PBE+D3(BJ) gives InAlO₃ [R32] (biaxially strained by -2.25% in the (11-20) plane, cell otherwise fixed) (remark: doubtful) a hole effective mass (harmonic mean over directions) of 1.299 m_e.
PBE+D3 gives ordered CdS₀.₇₅Se₀.₂₅ [Pm] a hole effective mass (harmonic mean over directions) of 0.301 m_e.
PBE gives La₂ScAlO₆ [P4/mmm] a hole effective mass (harmonic mean over directions) of 0.768 m_e.
PBEsol gives ordered PbZr₀.₅Ti₀.₅O₃ [Pmm2] (biaxially strained by -0.8% in the (001) plane) (remark: doubtful) a hole effective mass (harmonic mean over directions) of 0.505 m_e.
PBEsol gives SiGe₂N₄ [P2₁/m] (under +6.75% shear between [001] and [010]) a hole effective mass (harmonic mean over directions) of 1.236 m_e, a strain energy per atom of 11.98 meV per atom and a shear stress of 4.766 GPa.
RPBE predicts that CuBiS₂ [Pnma] (biaxially strained by +2.4% in the (001) plane) has a hole effective mass (harmonic mean over directions) of 2.570 m_e, a strain energy per atom of 4.812 meV per atom and an average in-plane stress (σxx + σyy)/2 (tensile > 0) of 1.282 GPa.
optB88-vdW predicts that BaPbF₄ [P4/nmm] (remark: doubtful) has a hole effective mass (harmonic mean over directions) of 4.067 m_e.
rSCAN predicts that HfSi₂O₆ [C222] (remark: doubtful) has a hole effective mass (harmonic mean over directions) of 2.304 m_e.
GFN1-xTB (tight binding) predicts that 2H-WSe₂ [P6₃/mmc] (-1% uniaxial strain parallel to [1-100]) has a hole effective mass (harmonic mean over directions) of 0.801 m_e, a strain energy per atom of 1.066 meV per atom and a uniaxial normal stress (compression negative) of -1.839 GPa. In experiments on WSe2 (1H monolayer, P63/mmc), the hole mass is 0.4 m_e (monolayer, doped, scanning SET compressibility).
PBEsol gives ScAl₅N₆ [C2/m] (-1% uniaxial strain parallel to [010]) a hole effective mass (harmonic mean over directions) of 0.551 m_e, a strain energy per atom of 1.402 meV per atom and a uniaxial normal stress (compression negative) of -4.977 GPa.
PBE predicts that KBiTe2 [R-3m] (remark: doubtful) has a hole effective mass (harmonic mean over directions) of 1.146 m_e.
PBE predicts that KCu7O4 [C2/m] (remark: doubtful) has a hole effective mass (harmonic mean over directions) of 1.067 m_e.
PBEsol predicts that GaScAl₂O₆ [R3] (biaxially strained by -2.25% in the (0001) plane, cell otherwise fixed) has a hole effective mass (harmonic mean over directions) of 1.581 m_e, a strain energy per atom of 18.89 meV per atom and an average in-plane stress (σxx + σyy)/2 (tensile > 0) of -14.03 GPa.
r2SCAN predicts that Te₂Ta₂O₉ [Fdd2] (remark: doubtful) has a hole effective mass (harmonic mean over directions) of 1.381 m_e.
r2SCAN gives a 2D slab of ordered GaSe₀.₅S₀.₅ (-0.5% equibiaxial in-plane strain) (remark: doubtful) a hole effective mass (harmonic mean over directions) of 0.337 m_e.
SCAN gives ordered PbS₀.₇₅Se₀.₁₂₅Te₀.₁₂₅ [R-3m] (-1% uniaxial strain parallel to [0001]) (remark: doubtful) a hole effective mass (harmonic mean over directions) of 0.134 m_e.